Calculated properties

Q: What does r²SCAN give for ordered HgS$_{0.25}$Se$_{0.25}$Te$_{0.5}$ (space group Amm2) (remark: without LO-TO splitting)?
A: The highest zone-center phonon frequency is 220 cm⁻¹.

Task: estimate the r²SCAN result for cesium calcium iodide (Cs$_{2}$CaI$_{4}$) (space group I4/mmm) (biaxial ε$_{∥}$ = -0.8%, (001) plane) (remark: without LO-TO splitting).
Answer: highest zone-center phonon frequency 198 cm⁻¹

Task: estimate the PET-MAD-S 1.6 (machine-learned potential) result for TiWGe$_{2}$Si$_{2}$ (space group F222) (remark: without LO-TO splitting).
Answer: highest zone-center phonon frequency 372 cm⁻¹

Q: What does HSE give for Y4Au3Cd (space group P4/mmm) (remark: without LO-TO splitting)?
A: The highest zone-center phonon frequency is 174 cm⁻¹.

Task: estimate the HSE result for cesium magnesium hydride (Cs$_{2}$MgH$_{4}$) (space group I4/mmm) (remark: without LO-TO splitting).
Answer: highest zone-center phonon frequency 1036 cm⁻¹

Q: What does MACE-MPA-0 (machine-learned potential) give for indium manganese zinc fluoride (In$_{2}$MnZnF$_{6}$) (space group Fm-3m) (biaxial ε$_{∥}$ = +2%, (110) plane) (remark: without LO-TO splitting)?
A: The highest zone-center phonon frequency is 407 cm⁻¹.

Task: estimate the LDA result for 3R-MoS2 (space group R3m) (remark: without LO-TO splitting).
Answer: highest zone-center phonon frequency 470 cm⁻¹
When MoS2 (P63/mmc) is measured, the highest zone-centre phonon is 470 cm⁻¹ (300 K, infrared reflectivity).

Task: estimate the r²SCAN result for HfMnPt2 (space group I4/mmm) (remark: without LO-TO splitting).
Answer: highest zone-center phonon frequency 217 cm⁻¹

Task: estimate the r²SCAN result for CdRhNiSn intermetallic (space group F-43m) (remark: without LO-TO splitting).
Answer: highest zone-center phonon frequency 179 cm⁻¹

Q: What does r²SCAN give for Sc$_{2}$ZrIn intermetallic (space group P4/mmm) (biaxial ε$_{∥}$ = +2%, (001) plane) (remark: without LO-TO splitting)?
A: The highest zone-center phonon frequency is 214 cm⁻¹.

Q: What does r²SCAN give for ordered In$_{0.5}$Al$_{1.5}$NP (space group Cm) (same cell size and shape as InAl$_{3}$N$_{2}$As$_{2}$) (remark: without LO-TO splitting)?
A: The highest zone-center phonon frequency is 507 cm⁻¹.

Q: What does GGA-PBEsol give for sodium copper oxide (Na$_{5}$CuO$_{4}$) (space group C2/m) (remark: without LO-TO splitting)?
A: The highest zone-center phonon frequency is 517 cm⁻¹.